DFT results

Within PBE0, AlGaAs<sub>2</sub> (space group P3m1) (+2.4% [0001] uniaxial strain) is found to have a computed electronic band gap of 2.12 eV.
zinc-blende ZnSe (space group F-43m) (-1% uniaxial strain along [001]) was studied in WC, where its reciprocal of the direction-averaged inverse hole effective mass equals 0.209 m_e, its energy relative to the unstrained structure equals 0.451 meV atom⁻¹ and its uniaxial normal stress (compression negative) equals -0.547 GPa. When unstrained ZnSe (F-43m) is measured, the hole mass is 0.6 m_e (density-of-states).
Within AM05, w-BN (space group P63mc) is found to have a reciprocal of the direction-averaged inverse hole effective mass of 0.692 m_e.
Within DFT-PBEsol, wurtzite AlN (space group P6<sub>3</sub>mc) (biaxial ε<sub>∥</sub> = +1%, (10-10) plane) is found to have a cell parameter along the c axis of 5.039 angstrom, a calculated density of 3.204 g cm⁻³, a mean nearest-neighbour distance of 1.897 angstrom, a shortest N–neighbor distance in the first coordination shell of 1.897 angstrom, a d<sub>max</sub> from N to its first coordination shell of 1.916 angstrom and an out-of-plane strain ε<sub>⊥</sub> for the (10-10) orientation of -0.631 %. Measurements on unstrained AlN (2H, P63mc) find a density of 3.26 g/cm³. Measurements on unstrained AlN (cph, P63mc) find a = 3.11, c = 4.965 Å.
Within Stillinger-Weber (force field), zincblende CdTe (space group F-43m) (biaxial ε<sub>∥</sub> = -2%, (001) plane) is found to have a wavenumber of the lowest-lying optical phonon at the Brillouin zone centre (negative if imaginary) of 171.1 cm⁻¹.
Al<sub>4</sub>PtNi<sub>3</sub> (space group Im-3m) was studied in DFT-PBEsol, where its longitudinal sound velocity v<sub>l</sub> (polycrystalline) equals 5.821 km s⁻¹, its transverse elastic wave velocity in the polycrystal equals 2.922 km s⁻¹ and its Debye temperature from elastic constants equals 420.4 K.
Within DFT-PBEsol, zincblende GaP is found to have a longitudinal sound velocity v<sub>l</sub> (polycrystalline) of 6.130 km s⁻¹, a transverse elastic wave velocity in the polycrystal of 3.587 km s⁻¹ and a Debye temperature from elastic constants of 435.6 K. When it is measured, the longitudinal speed of sound is 6.32 km/s (298 K), the transverse speed of sound is 3.75 km/s and the Debye temperature is 446 K (300 K).
Within DFT-PBEsol, AuLi<sub>3</sub> (space group Fm-3m) is found to have an electronic DOS in a window of about ±0.2 eV centered on the Fermi energy of 0.328 states/eV per atom, a Fermi velocity averaged over the Fermi surface of 7.251 10⁵ m/s and a ħω_p (directional average) of 5.905 eV.
Within DFT (r2SCAN), HfZrCN (space group P4/mmm) is found to have a bulk modulus B<sub>0</sub> of 257 GPa.
half-Heusler TiCoSb (space group F-43m) (-1.2% biaxial strain in the (001) plane) was studied in GLLB-SC, where its reciprocal of the direction-averaged inverse hole effective mass equals 0.731 m_e. When unstrained TiCoSb (half-Heusler C1b, F-43m) is measured, the hole mass is 1.9 m_e (single crystal, heavy holes, ARPES).
MgCNi<sub>3</sub> (space group Pm-3m) ((001) plane strained biaxially by -3%, remaining dimensions unchanged) was studied in DFT-PBEsol, where its c-axis resistivity scaling figure of merit (ρ<sub>0λ</sub>) equals 10.24 10⁻¹⁶ Ω m², its energy relative to the unstrained structure equals 30.65 meV atom⁻¹ and its half-trace of the in-plane stress tensor (compression negative) equals -16.63 GPa.
Within DFT-PBE, ZnCSe<sub>3</sub> (space group R-3c) (remark: doubtful: it includes the strain energy of another functional's geometry) is found to have a formation energy of 0.25 eV atom⁻¹.
Within DFT-PBEsol, KO3Br (space group R3m) (at 3 GPa) (remark: without LO-TO splitting) is found to have a maximum zone-center phonon frequency (no LO-TO splitting) of 765 cm⁻¹.
Within PET-MAD-S 1.6 (machine-learned potential), B2 AgMg is found to have a mean atomic volume of 18.0 Å^3/atom. Measurements on it find a volume of 17.64 Å³/atom (diffraction).
fcc Cu was studied in DFT (LDA), where its mean atomic volume equals 11.0 Å^3/atom. In the lab, it shows a volume of 11.81 Å³/atom (diffraction).
rocksalt SrTe (space group Fm-3m) (biaxial ε<sub>∥</sub> = -0.8%, (001) plane) was studied in DFT-PBEsol, where its mean atomic volume equals 35.7 Å^3/atom.